Calculated properties

Calculations on TiWPtAl3 in Amm2 (-2% uniaxial strain along [010]) with r2SCAN+SOC yield a volume per atom of 15 A^3/atom.
Calculations on Y2N in R-3m with vdW-DF-cx yield a volume per atom of 20 A^3/atom.
Calculations on Sr₃AsCl₃ in #221 with r2SCAN+D3(BJ) yield a volume per atom of 32 A^3/atom.
Calculations on YTeI in #129 with vdW-DF-C09 yield a volume per atom of 31 A^3/atom.
Calculations on Cd3In2GaAs3S3 in Cm with MACE-MPA-0 (machine-learned potential) yield a volume per atom of 27 A^3/atom.
With r2SCAN+D3(BJ), we obtain for Zn4As2IBr in I-4 a volume per atom of 26 A^3/atom.
Calculations on Mg₂TiO₄ in #164 with r2SCAN+rVV10 yield a volume per atom of 11 A^3/atom.
With PBEsol+D3(BJ), we obtain for BaSr2In3Sn3H3 in R3 a volume per atom of 23 A^3/atom.
Experimentally, AuCu (P4/mmm) has a volume of 14.39 Å³/atom (diffraction). With r2SCAN+SOC, we obtain for AuCu in #198 a volume per atom of 15 A^3/atom.
With HSE06, we obtain for ordered Sn₀.₅Si₀.₅O₂ in #82 a volume per atom of 18 A^3/atom.
Calculations on Ba₂PdO₄ in #65 with HSE06 yield a volume per atom of 19 A^3/atom.
Calculations on GeSiC in P3m1 with r²SCAN yield a volume per atom of 14 A^3/atom.
With PET-OMAD-S (machine-learned potential), we obtain for AgGaC₄P₂N₂ in #35 a volume per atom of 27 A^3/atom.
With r²SCAN, we obtain for MgZnO2 in P-4m2 (at 15 GPa) a volume per atom of 10 A^3/atom.
Calculations on BaSrAgBi in #216 (at a pressure of 6 GPa) with r²SCAN yield a volume per atom of 30 A^3/atom.
Calculations on Na2HgTe2 in P21/m with PBEsol yield a volume per atom of 28 A^3/atom.
Experiment gives unstrained HfPdSn (F-43m) a volume of 20.83 Å³/atom (diffraction). With r²SCAN, we obtain for half-Heusler HfPdSn (-1.2% biaxial strain parallel to (111)) a volume per atom of 21 A^3/atom.
Calculations on Li2SrSe2 in P-3m1 with PBEsol yield a volume per atom of 23 A^3/atom.
Calculations on V6PtGa in Pm-3 with HISS+SOC yield a volume per atom of 13 A^3/atom.
Calculations on Sc3LiAl2 in P4/mmm with vdW-DF3-opt1 yield a volume per atom of 19 A^3/atom.
Experimentally, unstrained MoPt2 (Immm) has a volume of 14.77 Å³/atom (diffraction). Calculations on MoPt₂ in #71 (-1.6% biaxial strain parallel to (100)) with PET-OMat-S (machine-learned potential) yield a volume per atom of 15 A^3/atom.
Calculations on NaLi₂BiBr₆ in #146 with PET-OMat-S (machine-learned potential) yield a volume per atom of 29 A^3/atom.
Calculations on Pb₃SnTe₄ in #166 with HSE06 yield a volume per atom of 34 A^3/atom.
With r²SCAN, we obtain for InGeTe₂ in #166 (uniaxial [11̄00] strain of -0.5%) a volume per atom of 28 A^3/atom.